Ba2MgIn3 (Cm), +1.5% biaxial strain in the (001) plane | GGA-PBEsol | volume per atom 32.3 Å3/atom
AgCuGa (P-6m2) | LDA | electronic DOS in a window of about ±0.2 eV centered on the Fermi energy 0.277 states/eV per atom | average Fermi velocity 9.525 10⁵ m/s
PbO2 (Pnnm), external pressure of 4.5 GPa | GGA-PBEsol | volume per atom 13.6 Å3/atom; vs observed: PbO2 (P42/mnm) at ambient pressure: volume 13.88 Å³/atom (diffraction)
MgAgGaTe3 (Cm) | r²SCAN (remark: doubtful) | hole conductivity effective mass (directional harmonic mean) 0.607 m_e
IrIn6 (P4/mmm), biaxially strained by -3% in the (001) plane, cell otherwise fixed | GGA-PBEsol | softest optical mode frequency at q = 0 (negative if unstable) 33.06 cm⁻¹
CdHgS2 (C2), +1.2% biaxial strain in the (010) plane | GGA-PBEsol | volume per atom 22.2 Å3/atom
ordered MgGe2S1.5Se1.5 (Cm) | HISS | calculated direct gap Eg,dir 1.487 eV | hole conductivity effective mass (directional harmonic mean) 0.355 m_e
SrAg2Si2 (I4/mmm) | r²SCAN | formation energy from the elements -0.31 eV atom⁻¹